Simulation summary

Crystal	Space group	Method	Cell volume per atom [A^3/atom]	measured
As2O3	Pc	r2SCAN+D4	14.4	As2O3 (P21/c): volume 15.30 Å³/atom (diffraction)